Calculated properties

Compound, Symmetry, Case, Method, Remark, Result, expt.
BiSb5Se4S2Te3, P1, -, PET-OMat-S+D3(BJ) (machine-learned potential), -, incompressibility 34 GPa, -
La8Ge5Sn, I-4, "neutral Ge interstitial, 28-atom cell, from the pure elements", SevenNet-0 (machine-learned potential), -, E_form 0.16 eV, -
tetragonal AlCuIrRu, "P4mm, tetragonal", "Pd dopant on a Cu site, 1 in every 8 substituted", r²SCAN-L, -, "near-Fermi-level density of states (DOS, window half-width ≈ 0.4 eV) 0.717 states/eV per atom", -
orthorhombic MnBa2S3, "Pnma, orthorhombic", -, r²SCAN+rVV10, not the ground state, largest local magnetic moment (spin contribution) 4.315 μ_B, "ordered moment = 3.38 μB (orthorhombic Pnma, single crystal, for Mn, 4 K, single-crystal neutron diffraction)"
monoclinic MoWZr2S8, "Pm, monoclinic", "neutral vacant S site (site 6 of 8), 24-atom simulation cell", r²SCAN+D3(BJ), -, average outward breathing displacement of the defect's nearest neighbours 0.149 Å; maximum atomic displacement in the host lattice 0.384 Å, -
tetragonal CuNb2(100), "I4/mcm, tetragonal", film thickness 12.5 Å, r²SCAN, -, mean nearest-neighbour distance 2.549 Å; film thickness (nucleus to nucleus) 10.62 Å; separation of the closest pair of atoms 2.418 Å, -
triclinic LiCN4H2O, "P-1, triclinic", "2D form, layer number N = 1", HSE06+D3, -, calculated minimum direct energy gap 5.710 eV, -
monoclinic Nb3TaHf3C7, "Cm, monoclinic", "neutral vacant Hf site (site 3 of 3), 42-atom simulation cell", r²SCAN, -, average outward breathing displacement of the defect's nearest neighbours 0.080 Å; maximum atomic displacement in the host lattice 0.093 Å, -
monoclinic Co2Ir3Ru2(001), "C2/m, monoclinic", film thickness 15.6 Å, HSE06, -, work function φ 5.37 eV, -
tetragonal PtNi2CuTi8, "I4/mmm, tetragonal", -, LDA, doubtful: it includes the strain energy of another functional's geometry, heat of formation -0.35 eV per atom, -
Y2Al3Si2, C2/m, "(100) surface, 19.8 Å film", r²SCAN+D3(BJ), -, calculated bandgap 0.00 eV, -
rhombohedral Hf2Be17, "R-3m, rhombohedral", "Ti dopant on a Hf site, 1 in every 4 substituted", HSE06, -, "near-Fermi-level density of states (DOS, window half-width ≈ 0.4 eV) 0.138 states/eV per atom", -